Q: What does PBEsol give for a sheet of GaTe?
A: The electron affinity is 3.82 eV.

Q: What does LDA give for ZnSnO2 (P4mm)?
A: The mean electron mass is 0.47 electron masses.

Task: estimate the HSE06@PBE result for ordered Cd0.5Zn0.5Te (P3m1, trigonal).
Answer: theoretical band gap 1.55 eV

Task: estimate the HSE06@PBE result for a two-dimensional (2D) nanosheet of ordered Sb2Se1.5S1.5.
Answer: theoretical smallest direct gap 1.917 eV

Q: What does PBEsol give for PrNi2Si3 (P6/mmm, hexagonal)?
A: The density of states within about 0.2 eV of the Fermi level is 1.494 states/eV per atom, the spin polarisation near the Fermi level is 66.57 % and the largest spin moment on one atom is 1.821 μB.

Task: estimate the PBE result for Nb3CP2 (R32, rhombohedral).
Answer: density of states within about 0.2 eV of the Fermi level 0.682 states/eV per atom

Q: What does PBEsol give for NaCl-type strontium telluride (-1.6% biaxial strain in the (001) plane) (remark: without LO-TO splitting)?
A: The top optical phonon is 135 cm⁻¹.

Q: What does PBEsol give for AgAuCo2In8 (P422)?
A: The density is 9.456 g/cm³, the mean distance to the nearest neighbour is 2.774 Å, the lattice constant a is 6.612 Å, the lattice constant c is 5.387 Å and the mean distance from the Co site to its 10 nearest neighbours is 2.792 Å.

Q: What does PBE give for Mo4GaSe4S4 (Cm, monoclinic) (remark: doubtful: it includes the strain energy of another functional's geometry)?
A: The energy of formation is -0.64 eV per atom.

Q: What does PBE give for Pb2MgMoO6 (I4/m)?
A: The mean electron mass is 1.01 electron masses.

Task: estimate the LDA result for Zr2CN (P4/mmm, tetragonal) (+2.25% uniaxial strain along [100]) (remark: without LO-TO splitting).
Answer: top optical phonon 539 cm⁻¹

Task: estimate the PBEsol result for Ga3Al3N4As2 (Pmm2, orthorhombic).
Answer: energy of formation -0.55 eV per atom

Q: What does LDA give for GeSe2 (germanium diselenide) (Ibam, orthorhombic)?
A: The theoretical smallest direct gap is 0.813 eV.
Measurements on GeSe2 (P21/c) find a band gap of 2.5 eV (crystalline).

Task: estimate the GFN1-xTB (tight binding) result for InGa5As6 (R3, rhombohedral) (remark: without LO-TO splitting).
Answer: top optical phonon 239 cm⁻¹

Q: What does LDA give for ordered Mg0.5Zn0.5O (Pmc2_1, orthorhombic)?
A: The energy of formation is -2.38 eV per atom.

Task: estimate the PBEsol result for Cs2Ni3P2I2 (Fmm2, orthorhombic) (-1% biaxial strain in the (100) plane) (remark: doubtful).
Answer: hole mass (harmonic mean over directions) 2.752 m_e

Q: What does SevenNet-0 (machine-learned potential) give for Sr2ZrRuO6 (I4/m, tetragonal) (+1.2% uniaxial strain along [100])?
A: The volume is 13.5 Å³ per atom.

Q: What does rVV10 give for ordered W0.75Mo0.25Se2 (Imm2, orthorhombic) (+3% uniaxial strain along [001])?
A: The hole mass (harmonic mean over directions) is 0.864 m_e, the energy relative to the unstrained cell is 9.038 meV/atom and the uniaxial stress, positive in tension is 4.428 GPa.

Task: estimate the PBE result for ordered Sn0.5Ge0.5 (Pmma, orthorhombic) (+0.75% shear strain between [100] and [010]).
Answer: energy relative to the unstrained cell 0.105 meV/atom and shear stress 0.149 GPa

Task: estimate the BLYP+D3(BJ) result for ordered Ga0.6Al0.4N (R3m, rhombohedral) (+1.5% biaxial strain in the (0001) plane).
Answer: theoretical smallest direct gap 2.454 eV
As measured, Ga0.6Al0.4N (alloy, wurtzite, P63mc) has a band gap of 4.22 eV (film, 295 K, optical transmission).

Task: estimate the MACE-MPA-0+D3(BJ) (machine-learned potential) result for ordered GaTe0.5Se0.5 (R3m, rhombohedral) (-0.5% biaxial strain in the (0001) plane).
Answer: energy relative to the unstrained cell 0.352 meV/atom and mean in-plane stress, positive in tension -0.424 GPa

Q: What does PET-OMAD-S (machine-learned potential) give for fluorite-type PtAl2 (Fm-3m) (+2% biaxial strain in the (001) plane, other dimensions held)?
A: The energy relative to the unstrained cell is 11.91 meV/atom and the mean in-plane stress, positive in tension is 5.099 GPa.

Task: estimate the rSCAN result for Li2NiZrS4 (P2/m, monoclinic) (remark: doubtful: the gap is so narrow that the bands may be crossed or inverted).
Answer: theoretical smallest direct gap 0.165 eV

Task: estimate the LDA result for GaAlO3 (R3c) (-0.5% biaxial strain in the (0001) plane).
Answer: hole mass (harmonic mean over directions) 1.422 m_e, energy relative to the unstrained cell 0.861 meV/atom and mean in-plane stress, positive in tension -2.772 GPa

Task: estimate the PBEsol result for Ni (Fm-3m) (spins alternating (001) planes) (remark: doubtful: the average over energy may be far from the value at the Fermi level itself, and can even change the other way).
Answer: density of states within about 0.4 eV of the Fermi level 2.116 states/eV per atom

Task: estimate the PET-OMat-S (machine-learned potential) result for PbCdSeTe (R3m, rhombohedral).
Answer: shear modulus (Hill average) 15.83 GPa, Young's modulus (Hill average) 42.58 GPa, elastic constant C11 68.52 GPa, elastic constant C12 36.44 GPa, elastic constant C13 34.69 GPa and elastic constant C33 63.18 GPa

Task: estimate the PBE+U result for PbFe4O7 (C2/c, monoclinic).
Answer: net moment 0.00 μB per atom

Task: estimate the PBE result for ZrWO5 (C2, monoclinic) (C2 order) (remark: doubtful).
Answer: mean electron mass 0.48 electron masses

Task: estimate the SevenNet-l3i5 (machine-learned potential) result for CsErSe4 (P4/nbm, tetragonal) (+0.8% uniaxial strain along [001]) (remark: not the ground state).
Answer: energy relative to the unstrained cell 0.225 meV/atom and uniaxial stress, positive in tension 0.295 GPa

Task: estimate the RPBE result for In2O3 (indium oxide) (P3_121, trigonal) (+1% biaxial strain in the (11-20) plane, other dimensions held).
Answer: mean electron mass 0.13 electron masses
In the lab, unstrained In2O3 (Ia-3) shows an electron mass of 0.3 m_e (density-of-states).

Q: What does PBE give for InGa3N4 (P3m1)?
A: The hole mass (harmonic mean over directions) is 0.340 m_e.

Task: estimate the PBEsol result for RhNi (R-3m, rhombohedral).
Answer: volume 12.3 Å³ per atom